First-principles data

Experiment gives YS (Fm-3m) a volume of 20.65 Å³/atom (diffraction). At the PET-OMat-S (machine-learned potential) level, yttrium sulfide (YS) [F-43m] shows a volume of 28.7 Å³/atom. At the r²SCAN level, barium copper nickel phosphide (Ba₂CuNi₃P₈) [P-4m2] (-1.2% uniaxial strain along [110]) shows a volume of 17.7 Å³/atom. According to SevenNet-l3i5 (machine-learned potential), Li3AcAs2 [P-3m1] has a volume of 20.6 Å³/atom. According to vdW-DF3-opt2, OF₂ [Pnma] has a volume of 13.8 Å³/atom. According to MACE-MPA-0 (machine-learned potential), the Co-Pt-Ni compound Co₂PtNi₃ [P3m1] has a volume of 12.1 Å³/atom. At the EAM (force field) level, Fe4Pt5Ni [P4/mmm] (at 1.5 GPa) shows a volume of 12.7 Å³/atom. Experimentally, AlAgSe2 (I-42d) has a volume of 23.83 Å³/atom (diffraction). At the MACE-MPA-0 (machine-learned potential) level, chalcopyrite AlAgSe₂ shows a volume of 25.4 Å³/atom. According to GGA-PBEsol, InGa5P2Sb4 [P3m1] has a volume of 26.6 Å³/atom. According to MACE-MPA-0 (machine-learned potential), the Y-Co-Ir-Pd compound Y₂CoIr₂Pd [C2/m] (remark: not the ground state) has a volume of 17.9 Å³/atom. According to MACE-MPA-0 (machine-learned potential), Ga₅P₄As [R-3m] has a volume of 17.2 Å³/atom. At the r²SCAN level, AlSi₄Mo₅ [P4/mmm] shows a volume of 14.2 Å³/atom. At the r²SCAN+SOC level, strontium copper oxide (Sr₂Cu₃O₅) [Cmmm] shows a volume of 13.1 Å³/atom. Experiment gives CaSiO3 (P-1) a volume of 12.56 Å³/atom (diffraction). At the CHGNet 0.3.0+D3(BJ) (machine-learned potential) level, cubic CaSiO₃ perovskite shows a volume of 9.1 Å³/atom. At the MACE-MPA-0 (machine-learned potential) level, yttrium rhodium gallium silicide (YRh₂GaSi) [P4/nmm] shows a volume of 17.3 Å³/atom. At the PET-MAD-S 1.6 (machine-learned potential) level, lithium calcium silver arsenide (Li₂CaAg₂As₂) [R-3m] (+1.5% uniaxial strain along [0001]) shows a volume of 19.0 Å³/atom. At the GGA-PBEsol level, HfZr3N4 [C2/m] shows a volume of 11.7 Å³/atom.